Compound; Space group; Theory; Volume [A^3/atom]; experiment
IrTe2; C2/m; PET-MAD-S 1.6 (machine-learned potential); 24.4; IrTe2 (C2): volume 23.77 Å³/atom (100 K, diffraction)
Ba2Sr2MoRuO8; Amm2; DFT (LDA); 14.0; -
α-ZnCl2; -; DFT-PBE; 28.0; ZnCl2 (P21/c): volume 25.33 Å³/atom (diffraction)
Co5Ni; P2/m; SevenNet-l3i5 (machine-learned potential); 10.9; -